La3In2 (Immm), -2.4% (010) biaxial strain | DFT-r2SCAN | density of states within about 0.2 eV of the Fermi energy: 0.734 states/eV per atom | elastic strain energy: 8.002 meV atom⁻¹ | mean in-plane stress σ_∥ (positive = tensile): -1.772 GPa
GeAs2STe3 (R3m), keeping the GeSb2STe3 lattice | rev-vdW-DF2 | density of states within about 0.2 eV of the Fermi energy: 0.041 states/eV per atom
hexagonal MnCoGe (P63/mmc), +2.4% biaxial strain in the (10-10) plane, other dimensions held | DFT-r2SCAN | density of states within about 0.2 eV of the Fermi energy: 0.375 states/eV per atom | DOS spin polarization near E_F: 1.13 % | maximum local spin moment: 3.745 μB | elastic strain energy: 13.71 meV atom⁻¹ | mean in-plane stress σ_∥ (positive = tensile): 6.832 GPa [measured: MnCoGe (hexagonal Ni2In-type, P63/mmc): ordered moment = 2.4 μB (for Mn, NMR)]
Ta2Nb2CN (Imm2), on the lattice of Ta2Mo2CN | r²SCAN+SOC | density of states within about 0.2 eV of the Fermi energy: 0.691 states/eV per atom
LaMg4Ge3 (P4/mmm), keeping the SrMg4Ge3 lattice | vdW-DF-C09 | density of states within about 0.2 eV of the Fermi energy: 0.340 states/eV per atom
Sr2Ir3Au (R-3m) | SG4 | density of states within about 0.2 eV of the Fermi energy: 0.933 states/eV per atom
Cu3Au-type TiIr3, under 20 GPa | OFR2 | density of states within about 0.2 eV of the Fermi energy: 0.621 states/eV per atom | ⟨v_F⟩: 5.154 10⁵ m/s
C49 HfGe2, under uniaxial strain of -2% in the [001] direction | HSE03+SOC | density of states within about 0.2 eV of the Fermi energy: 0.255 states/eV per atom